{"compound": "InGaAlP₃", "space_group": "No. 44", "method": "SCAN", "heat of formation [eV atom⁻¹]": -0.49}
{"compound": "LiFeNbO₄", "space_group": "No. 74", "method": "vdW-DF-C09", "remark": "doubtful: it includes the strain energy of another functional's geometry", "heat of formation [eV atom⁻¹]": -2.31}
{"compound": "BaZn₂Ga₂", "space_group": "No. 129", "method": "PBEsol", "remark": "doubtful: it includes the strain energy of another functional's geometry", "heat of formation [eV atom⁻¹]": -0.33}
{"compound": "Ge₈SSe₇", "space_group": "No. 6", "method": "r2SCAN+rVV10", "heat of formation [eV atom⁻¹]": -0.23}
{"compound": "CdSnSeTe", "space_group": "No. 46", "method": "SevenNet-0 (machine-learned potential)", "heat of formation [eV atom⁻¹]": -0.34}
{"compound": "hafnium titanate", "space_group": "No. 4", "experiment": "HfTiO4 (orthorhombic alpha-PbO2 type, disordered, Pbcn): formation enthalpy -2034 kJ/mol (powder, 298 K, oxide-melt solution calorimetry with tabulated oxide enthalpies)", "method": "PBE", "remark": "doubtful: it includes the strain energy of another functional's geometry", "heat of formation [eV atom⁻¹]": -3.15}
{"compound": "In4GaAlP6", "space_group": "P3m1", "method": "RPBE", "remark": "doubtful: it includes the strain energy of another functional's geometry", "heat of formation [eV atom⁻¹]": -0.28}
{"compound": "Cr3Mn3Zn2C2", "space_group": "P-4m2", "method": "revPBE", "remark": "doubtful: it includes the strain energy of another functional's geometry", "heat of formation [eV atom⁻¹]": 0.00}
{"compound": "YZn₂", "space_group": "No. 194", "experiment": "YZn2 (Imma): formation enthalpy -143.8 kJ/mol (powder, 298 K, zinc vapour pressure by dew point)", "method": "PBEsol", "heat of formation [eV atom⁻¹]": -0.35}
{"compound": "lanthanum tantalate", "space_group": "No. 115", "method": "PBEsol", "heat of formation [eV atom⁻¹]": -3.02}
{"compound": "BeCo2Ge", "space_group": "Fm-3m", "method": "PBEsol", "heat of formation [eV atom⁻¹]": -0.38}
{"compound": "MgZnIn4O8", "space_group": "F-43m", "method": "PBE", "remark": "doubtful: it includes the strain energy of another functional's geometry", "heat of formation [eV atom⁻¹]": -1.67}
{"compound": "SnGe", "space_group": "No. 119", "method": "r2SCAN", "remark": "doubtful: it includes the strain energy of another functional's geometry", "heat of formation [eV atom⁻¹]": 0.27}
{"compound": "Mg₂Zr₃O₈", "space_group": "No. 186", "method": "PBE", "heat of formation [eV atom⁻¹]": -3.13}
{"compound": "lithium auride", "space_group": "No. 10", "method": "SCAN", "remark": "doubtful: it includes the strain energy of another functional's geometry", "heat of formation [eV atom⁻¹]": -0.56}
{"compound": "Y₃Sc₂InN₆", "space_group": "No. 8", "method": "SevenNet-l3i5 (machine-learned potential)", "heat of formation [eV atom⁻¹]": -1.43}
{"compound": "HfSi₂O₆", "space_group": "No. 21", "method": "rev-vdW-DF2", "remark": "doubtful: it includes the strain energy of another functional's geometry", "heat of formation [eV atom⁻¹]": -3.08}
{"compound": "Cu4SbAs", "space_group": "P4mm", "method": "PET-OMAD-S (machine-learned potential)", "heat of formation [eV atom⁻¹]": 0.03}
{"compound": "KSn₂", "space_group": "No. 227", "method": "r2SCAN", "remark": "doubtful", "heat of formation [eV atom⁻¹]": -0.16}
{"compound": "Nb2WO6", "space_group": "P42/mnm", "method": "PBEsol", "heat of formation [eV atom⁻¹]": -2.42}
{"compound": "WMoTe₄", "system": "nanosheet", "method": "PBE", "remark": "doubtful", "heat of formation [eV atom⁻¹]": -0.18}
{"compound": "Ag₂PdH₄", "space_group": "No. 139", "method": "r2SCAN", "remark": "doubtful: it includes the strain energy of another functional's geometry", "heat of formation [eV atom⁻¹]": 0.17}
{"compound": "In₆GaAlP₈", "space_group": "No. 6", "method": "PBEsol", "heat of formation [eV atom⁻¹]": -0.24}
{"compound": "InNaO", "space_group": "No. 123", "method": "WC", "heat of formation [eV atom⁻¹]": -0.97}